Computed values

tetragonal Pb<sub>2</sub>ScNbO<sub>6</sub> (lead scandium niobate) (P4/mmm)
functional: r²SCAN+rVV10
calculated E<sub>gap</sub>: 1.8 eV
observed: Pb2ScNbO6 (alloy, Pm-3m): band gap 3.2 eV (optical absorption edge)